DFT results

According to rev-vdW-DF2, Li2MgHgF6 (P4/mmm) has a volume of 15.7 Å³/atom.
At the r²SCAN level, HfNiGe2 (Pmn21) (-1.5% isotropic strain within the (100) plane) shows a lattice constant a of 3.923 Å, a lattice constant b of 5.978 Å, a lattice constant c of 5.357 Å, a density of 10.11 g/cm³, a mean distance to the nearest neighbour of 2.466 Å and a shortest distance from Ge to its first shell of neighbours of 2.399 Å.
According to rVV10, Mn4Pd3Ni (I4/mmm) has a bulk modulus of 135 GPa.
According to LAK, Ti5Ge2Si3 (P2/m) (pressurized to 4.5 GPa) (remark: doubtful) has a density of states within about 0.2 eV of the Fermi level of 0.458 states/eV per atom.
According to PBEsol+DMFT, LiLa2RuO6 (P21/c) has a largest lasting moment of a d shell in the paramagnet of 2.322 μB and a largest instantaneous moment of a d shell of 2.646 μB.
According to WC, AlVO4 (Cmcm) has a computed band gap of 3.13 eV.
According to SevenNet-0 (machine-learned potential), CrVNbN3 (I4mm) (remark: doubtful: it relaxed to a cell whose proportions differ from the given one's by over 8%) has an energy of formation of -0.83 eV/atom.
According to HSE06+D3, In4Ga2Se5S (P3m1) (-2.4% uniaxial deformation along [1-100]) (remark: doubtful: the cell may not be fully relaxed) has a hole mass (harmonic mean over directions) of 0.335 m_e, an energy relative to the unstrained cell of 4.340 meV/atom and a uniaxial stress, positive in tension of -1.916 GPa.
According to PBEsol+D3(BJ), InSbSe4 (P-1) has a density of states within about 0.4 eV of the Fermi level of 0.356 states/eV per atom.
According to r2SCAN+D3(BJ), HfNb6C2N5 (Imm2) (pressurized to 16 GPa) has a density of states within about 0.4 eV of the Fermi level of 0.380 states/eV per atom.
At the GGA-PBEsol level, Ag5Li3 (P4/mmm) shows an energy of formation of -0.05 eV/atom.
According to HSE, Rb2CdPb (Cmcm) has a computed smallest direct gap of 0.550 eV.
According to AM05, TaNbBiO7F (Amm2) has a computed band gap of 0.00 eV.
At the HSE level, Ag2AsPO6 (C2/m) shows a mean distance from the As site to its 2 nearest neighbours of 1.762 Å.
According to SevenNet-0 (machine-learned potential), VMo3 (Fm-3m) (pressurized to 5 GPa) has a volume of 15.0 Å³/atom.
At the PBEsol+DMFT level, CuAsSe4 (C2/m) (shear strain of +5.4% between the [100] and [010] directions) shows a largest lasting moment of a d shell in the paramagnet of 0.016 μB, a largest instantaneous moment of a d shell of 0.471 μB and a mass enhancement of the quasiparticles of 1.004.
According to optB88-vdW, NaHSe (P4mm) has an energy of formation of -0.62 eV/atom. Experimentally, NaHSe (II, R-3m) has a formation enthalpy of -27.8 kcal/mol.
At the MEAM (force field) level, Pt2Al (Pnma) (+0.5% isotropic strain within the (100) plane) shows a volume of 14.6 Å³/atom.
At the r²SCAN level, NaMnAsO4 (I-4) (UUD spin structure) shows a net moment of 0.24 μB/atom.
According to MS1, W (Pm-3n) (-0.5% uniaxial strain along [110]) has a volume of 15.9 Å³/atom. When unstrained W (Pm-3n) is measured, the volume is 16.42 Å³/atom (diffraction).
At the N12 level, C6H7N3O3 (P21/c) (+0.8% isotropic strain within the (001) plane) shows a computed smallest direct gap of 3.174 eV.
According to PET-OMAD-S (machine-learned potential), SnGeC4 (Cm) has an energy of formation of 0.78 eV/atom.
According to r2SCAN+D3(BJ), 3R-Lu2CCl2 has a mean electron mass of 0.50 m_e.
At the HSE level, MgZnO2 (P3m1) (+3% uniaxial deformation along [11-20]) shows a computed smallest direct gap of 3.437 eV. In experiments on MgZnO2 (alloy, P63mc), the band gap is 4.5 eV (film).